Calculations on Mo2SnSe5 [P21/c] with r²SCAN+rVV10 yield a cell volume per atom of 22.7 Å³ per atom.
Calculations on Mn3FeAl11 [P1] with r²SCAN yield a cell volume per atom of 14.1 Å³ per atom.
Calculations on CuLa3O5 [P21/m] with r²SCAN yield a cell volume per atom of 18.0 Å³ per atom.
Calculations on RuTi2InO5 [Pmma] (no spin) with r²SCAN+U yield a cell volume per atom of 13.1 Å³ per atom.
Calculations on Fe4BiAg3O12 [Im-3] with r²SCAN yield a cell volume per atom of 10.8 Å³ per atom.
With r²SCAN+rVV10, we obtain for In2YN3 [Cmc21] a cell volume per atom of 16.2 Å³ per atom.
Calculations on CrAlCoBSe6 [P3] with r²SCAN+rVV10 yield a cell volume per atom of 20.3 Å³ per atom.
With r²SCAN+rVV10, we obtain for SnS3 [P21/m] a cell volume per atom of 24.4 Å³ per atom.
With r²SCAN+U, we obtain for NiVF4 [P-421m] a cell volume per atom of 11.8 Å³ per atom.
Calculations on NiMn3Zr2 [P63/mmc] with r²SCAN yield a cell volume per atom of 16.1 Å³ per atom.
With r²SCAN+rVV10, we obtain for Sc2MgS4 [C2/m] (no spin) a cell volume per atom of 20.3 Å³ per atom. In the lab, Sc2MgS4 (Fd-3m) shows a volume of 21.43 Å³/atom (diffraction).
With r²SCAN, we obtain for Cu5Si2 [Pmmn] a cell volume per atom of 12.0 Å³ per atom.
Calculations on Hf2FeC2 [I4/mmm] with r²SCAN yield a cell volume per atom of 12.9 Å³ per atom.
With r²SCAN+rVV10, we obtain for In2BiYO6 [P21/m] a cell volume per atom of 13.2 Å³ per atom.
Calculations on NiBTe3 [R-3] with r²SCAN yield a cell volume per atom of 23.7 Å³ per atom.
Calculations on GaCo2BiO5 [Pca21] with r²SCAN+U+rVV10 yield a cell volume per atom of 12.9 Å³ per atom.